IrRh2Co9 [P-62m], +0.75% biaxial strain in the (0001) plane by MACE-MPA-0 (machine-learned potential) -> volume per atom 12.2 Å^3/atom
MgPbZnS3 [Imm2], at 6 GPa by MACE-MPA-0+D3(BJ) (machine-learned potential) -> volume per atom 18.4 Å^3/atom
tetragonal SrAl$_{2}$ZrO$_{6}$ [I-42m], at 5 gigapascals by rigid-ion Morse (force field) -> volume per atom 10.1 Å^3/atom
trigonal ordered Sb$_{2}$Se$_{0.75}$Te$_{0.25}$ [P3m1], -1.2% equibiaxial strain in (0001) by GGA-PBEsol -> volume per atom 27.8 Å^3/atom
NbMo3 [P4/mmm] by GGA-PBEsol -> volume per atom 15.8 Å^3/atom
rhombohedral BiRu$_{2}$AsO$_{6}$ [R3] by MACE-MPA-0 (machine-learned potential) -> volume per atom 12.8 Å^3/atom
NiAs-type SnCu, uniaxial strain ε = -3% along [0001] by LDA -> volume per atom 17.5 Å^3/atom [lab value: unstrained SnCu (P63/mmc): volume 19.33 Å³/atom (diffraction)]
hexagonal ordered Ag$_{3}$P$_{0.5}$As$_{0.5}$ [P-6m2] by GGA-PBE -> volume per atom 18.8 Å^3/atom